* Ba2HfNbO6 in P4/mmm: DFT-PBEsol formation energy per atom -3.25 eV atom⁻¹
* HfZrSnS6 in P3m1, +2.25% biaxial strain in the (0001) plane, other dimensions held: HSE06@PBE computed smallest valence-to-conduction band gap at the same k-point 2.605 eV
* SrCaZrTiO6 in F-43m: WC computed smallest valence-to-conduction band gap at the same k-point 2.331 eV
* GeBi2Te4, 2D form: DFT-r2SCAN computed VBM–CBM gap 0.72 eV
* Mn3SSe2 in C2/m, +3% biaxial strain in the (010) plane: DFT-PBE max. atomic spin moment m_s 4.138 Bohr magnetons
* MoN in P63/mmc, +1.6% biaxial strain in the (0001) plane, other dimensions held: DFT-PBE mean nearest-neighbour distance 2.184 angstrom, min. N–1NN distance 2.168 angstrom, longest N bond length in the first coordination shell 2.231 angstrom
* wurtzite ZnO in P63mc: DFT (LDA) C33 243.1 GPa, C44 38.62 GPa, Poisson's ratio (Hill) 0.377, longitudinal sound velocity v_l (polycrystalline) 6.051 km s⁻¹, polycrystalline shear wave velocity 2.689 km s⁻¹, Debye temperature derived from elastic moduli 403.6 K [measured: C33 = 210.9 GPa (single crystal, 300 K), C44 = 42.47 GPa (hexagonal, single crystal, 298 K), Poisson's ratio = 0.356 (wurtzite, Voigt average from measured single-crystal stiffnesses), longitudinal speed of sound = 6.4 km/s (300 K), transverse speed of sound = 2.86 km/s (298 K), Debye temperature = 416 K (wurtzite, extrapolated to 0 K)]
* ZrN in P63/mmc, +1% uniaxial strain along [0001], other dimensions held: SevenNet-l3i5 (machine-learned potential) lowest zone-centre optic mode frequency (negative when imaginary) 164.0 cm-1
* CaCu5-type YCu5 in P6/mmm: DFT (LDA) DOS within ~0.2 eV of E_F 0.523 states/eV per atom
* Ge2Sb2Se2Te3 in Cm, +2.4% biaxial strain in the (001) plane: DFT-PBEsol lattice parameter a 13.38 angstrom, unit cell dimension b 5.978 angstrom, c 9.399 angstrom, calculated density 5.918 g cm⁻³, mean nearest-neighbour distance 2.757 angstrom, ε_zz (z normal to the (001) plane) -1.106 %
* YBiSbO4Br in I4/mmm, -0.75% biaxial strain in the (001) plane: DFT-PBEsol lattice parameter a 5.360 angstrom, c 18.07 angstrom, calculated density 7.209 g cm⁻³, mean nearest-neighbour distance 2.312 angstrom, min. Y–1NN distance 2.346 angstrom, longest Y bond length in the first coordination shell 2.346 angstrom
* AlF3 in Pm-3m: HSE06@PBE computed smallest valence-to-conduction band gap at the same k-point 10.79 eV [measured: AlF3 (R-3c): band gap = 11.0 eV (approximate value)]
* V4CN3 in Cmmm, on the lattice of Nb4CN3: DFT-PBEsol DOS within ~0.2 eV of E_F 0.965 states/eV per atom, max. atomic spin moment m_s 0.000 Bohr magnetons
* ordered In0.625Ga0.375N in P-4: PET-OMAD-S (machine-learned potential) C44 90.62 GPa
* monoclinic ZrO2: SevenNet-l3i5 (machine-learned potential) volume 12.2 Å3/atom [measured: volume = 11.72 Å³/atom (diffraction)]
* La2Cl3I3 in Amm2, +1.5% uniaxial strain along [100], other dimensions held: PBE+D3(BJ) (remark: without LO-TO splitting) maximum zone-center phonon frequency (no LO-TO splitting) 212 cm-1